Calculated properties

At the PBEsol level, rhombohedral Al₂CuZr (R3̄m) shows a volume of 15.8 Å³/atom.
In experiments on KAg2PS4 (I-42m), the volume is 22.56 Å³/atom (diffraction). At the PBE level, KAg2PS4 (I-42m) shows a volume of 23.5 Å³/atom.
According to r²SCAN+rVV10, monoclinic YTlCl₄ (P2/c) has a volume of 30.3 Å³/atom.
According to r2SCAN, monoclinic (H₃O)Cl₃·H₂O (Cm) has a volume of 14.5 Å³/atom.